DFT results

Na2MnNiO4 (#119) was studied in PET-OMat-S (machine-learned potential), where its G_VRH equals 61.85 GPa, its isotropic Young's modulus in the Voigt–Reuss–Hill (VRH) scheme equals 153.2 GPa, its elastic stiffness constant C11 equals 187.0 GPa, its elastic stiffness constant C12 equals 67.07 GPa, its elastic stiffness constant C13 equals 46.83 GPa and its elastic stiffness constant C33 equals 186.1 GPa.
Cu2AlGaO4 (#164) was studied in PBEsol, where its G_VRH equals 70.36 GPa, its isotropic Young's modulus in the Voigt–Reuss–Hill (VRH) scheme equals 186.0 GPa, its elastic stiffness constant C11 equals 266.8 GPa, its elastic stiffness constant C12 equals 83.43 GPa and its elastic stiffness constant C13 equals 102.5 GPa.
Within PBEsol, NiO (#166) is found to have a G_VRH of 76.97 GPa, an isotropic Young's modulus in the Voigt–Reuss–Hill (VRH) scheme of 207.2 GPa, an elastic stiffness constant C11 of 325.0 GPa, an elastic stiffness constant C12 of 165.9 GPa, an elastic stiffness constant C13 of 186.3 GPa and an elastic stiffness constant C33 of 288.4 GPa. In experiments on it, the shear modulus is 89.5 GPa (trigonal, single crystal, 300 K, Hill average from single-crystal constants, ultrasonic pulse) and the Young's modulus is 231.9 GPa (single crystal, 298 K, Voigt-Reuss-Hill average of measured pseudocubic elastic constants).
Within EAM (force field), Fe5Pd4Pt (#123) is found to have a G_VRH of 56.01 GPa, an isotropic Young's modulus in the Voigt–Reuss–Hill (VRH) scheme of 152.3 GPa, an elastic stiffness constant C11 of 278.2 GPa, an elastic stiffness constant C12 of 110.8 GPa, an elastic stiffness constant C13 of 162.6 GPa and an elastic stiffness constant C33 of 202.5 GPa.
Au2HgSiTe4 (I-42m) was studied in r²SCAN, where its G_VRH equals 15.71 GPa, its isotropic Young's modulus in the Voigt–Reuss–Hill (VRH) scheme equals 42.83 GPa, its elastic stiffness constant C11 equals 66.21 GPa, its elastic stiffness constant C12 equals 44.34 GPa, its elastic stiffness constant C13 equals 46.77 GPa and its elastic stiffness constant C33 equals 61.12 GPa.
Cu2BrI (Pmc21) was studied in PBE, where its G_VRH equals 12.91 GPa, its isotropic Young's modulus in the Voigt–Reuss–Hill (VRH) scheme equals 34.94 GPa and its reciprocal of the direction-averaged inverse hole effective mass equals 0.531 m0.
AlGa5N6 (#8) was studied in GFN1-xTB (tight binding), where its G_VRH equals 52.12 GPa, its isotropic Young's modulus in the Voigt–Reuss–Hill (VRH) scheme equals 132.7 GPa, its Poisson's ratio from the Hill-averaged bulk and shear moduli equals 0.273, its Vickers hardness (empirical model) equals 7.870 GPa, its longitudinal acoustic velocity (polycrystalline average) equals 5.809 km/s and its polycrystalline shear wave velocity equals 3.245 km/s.
Within PET-OMat-S (machine-learned potential), ZrTi2NiSi4 (#6) is found to have a G_VRH of 60.11 GPa and an isotropic Young's modulus in the Voigt–Reuss–Hill (VRH) scheme of 157.7 GPa.